First-principles data

crystal, symmetry, system, measured, method, remark, result
W2MoSi6, C2/m, -0.5% biaxial strain in the (001) plane, -, PBEsol, -, a 11.91 Å; cell length b 4.507 Å; lattice parameter c 4.529 Å; crystal density 8.787 g/cm³; mean NN distance 2.590 Å; min. W–1NN distance 2.595 Å
CdZnTe2, R3m, +1% biaxial strain in the (0001) plane, -, HSE06@PBE, -, calculated energy gap 1.32 eV
PtCoRu2Si8, "R-3m, rhombohedral", -, -, SevenNet-0 (machine-learned potential), -, formation energy from the elements -0.44 eV/atom
LiBSe2, R3m, -, -, MACE-MPA-0 (machine-learned potential), doubtful: the cell is unstable against strain in DFT, second-order elastic constant C11 31.07 GPa; second-order elastic constant C12 70.93 GPa; second-order elastic constant C13 22.97 GPa; second-order elastic constant C33 100.9 GPa; second-order elastic constant C44 15.52 GPa
LaLuO3, P3m1, +0.8% uniaxial strain along [0001], "LaLuO3 (Pnma): optical gap = 5.6 eV (at an unstated temperature, on a single crystal)", HSE06@PBE, -, calculated lowest direct bandgap 6.047 eV
MoWC, "P3m1, trigonal", "-4.5% strain along [1-100], no Poisson relaxation", -, MS2, -, N(E) within ~0.2 eV of EF 0.467 states/eV per atom; mean Fermi speed 6.773 10⁵ m/s
CdPbGeSe4, "I-4, tetragonal", -, -, PBE0@PBE, -, calculated energy gap 2.69 eV
SnGeO4, I-4m2, -1.2% uniaxial strain along [001], -, rigid-ion Morse (force field), without LO-TO splitting, highest phonon wavenumber at q = 0 (without LO–TO splitting) 836 cm-1
AlRh4Zr2Sb, "R-3m, rhombohedral", -, -, rVV10, -, volume 17.2 Å³/atom
Ba3ZrTi2O9, P4/mmm, -, -, r²SCAN, -, CBM effective mass 0.71 m_0
Sb2Te3, "R-3m, rhombohedral", "+4.5% strain along [11-20], no Poisson relaxation", "unstrained Sb2Te3 (rhombohedral, R-3m): highest zone-centre phonon = 165 cm⁻¹ (Raman spectroscopy)", PET-OMat-S+D3(BJ) (machine-learned potential), without LO-TO splitting, highest phonon wavenumber at q = 0 (without LO–TO splitting) 158 cm-1
Cd2BaS3, "Cmmm, orthorhombic", -, -, PBE, doubtful: it includes the strain energy of another functional's geometry, formation energy from the elements -0.87 eV/atom
PbHgO3, "Cmcm, orthorhombic", -, -, r²SCAN+rVV10, doubtful, N(E) within ~0.2 eV of EF 0.064 states/eV per atom
ordered YMg1.5Cd2.5, "Amm2, orthorhombic", -, -, PBEsol, -, N(E) within ~0.2 eV of EF 0.540 states/eV per atom
ordered W0.5Mo0.5O3, "P4/nmm, tetragonal", -0.5% (001) biaxial strain, -, r²SCAN, -, volume 14.0 Å³/atom
RhLaSi3, "I4mm, tetragonal", strained +2.4% in shear between [100] and [001], "unstrained RhLaSi3 (I4mm): band gap = 0 eV (a metal, no gap)", PBE, -, calculated energy gap 0.00 eV